Calculated properties

mercury zinc telluride Hg3Zn2Te5 (#119), (100) surface plane, 6.7 Å thick by r2SCAN meta-GGA -> ionization potential 5.1 eV
wolframite-type GaTaO4, substitutional Cr impurity at the Ta site, 1 out of 8 by r2SCAN meta-GGA (remark: doubtful) -> calculated widest gap near the Fermi level 0.853 eV [measured: undoped GaTaO4 (P2/c): band gap = 4.61 eV (powder, diffuse reflectance)]
In7P3As4 (#160), neutral In vacancy (site 2 of 7), supercell of 42 atoms by r2SCAN+D3(BJ) -> net spin moment of the cell 0.944 μB, largest spin moment on one atom 0.455 μB
KTaO3 (Amm2) by HSEsol -> calculated band gap 3.4 eV [measured: KTaO3 (perovskite, Pm-3m): band gap = 3.5 eV]
intermetallic In5Al (#65), neutral Al vacancy, supercell of 36 atoms by optPBE-vdW -> density of states within about 0.4 eV of the Fermi level 0.474 states/eV per atom
zirconium tin oxide Zr3SnO8 (#121) by DFT-LDA (remark: doubtful: it includes the strain energy of another functional's geometry) -> energy of mixing from ZrO2 and SnO2 in the P42/nmc structure -8.204 meV/atom
barium gold germanide Ba3Au2Ge4, (001) slab, around 9 Å in thickness, indices relative to the ordered structure's axes, outermost Ba exchanged for Ca by TM -> density of states within about 0.2 eV of the Fermi level 0.680 states/eV per atom
intermetallic Hf2PtPb (#123) by r2SCAN meta-GGA -> bulk modulus 140 GPa
Hf2Ta3Si4 (P21/c) by GGA-PBEsol -> volume 16 Å³ per atom
LaPtSbO6 (#149), (11-20) surface plane, 5.3 Å thick by vdW-DF2 (remark: doubtful: it includes the strain energy of another functional's geometry) -> surface energy 1.3 J/m²
Cd4Hg2Se5Te (Cm) by Stillinger-Weber (force field) -> bulk modulus 51 GPa
intermetallic ZrTa2Nb3 (#123), (110) surface plane, 9.3 Å thick by r2SCAN+SOC -> work function 4.5 eV
Sc4FeCo3 (I4/mmm) by PET-OMat-S (machine-learned potential) (remark: without LO-TO splitting) -> top optical phonon 308 cm⁻¹
InGa2As2Sb (#119), substitutional Mg impurity at the Ga site, 1 out of 10 by HSE06 hybrid DFT -> calculated widest gap near the Fermi level 0.402 eV, calculated gap between filled and empty levels 0.000 eV
indium gallium zinc oxide InGaZnO4 (#160), substitutional Ca impurity at the In site, 1 out of 4 by HSE06 hybrid DFT (remark: doubtful: it includes the strain energy of another functional's geometry) -> substitution energy 0.0 eV
calcium tungsten oxide CaWO4 (#141), (100) surface plane, 7.4 Å thick by TASK -> calculated band gap 5.8 eV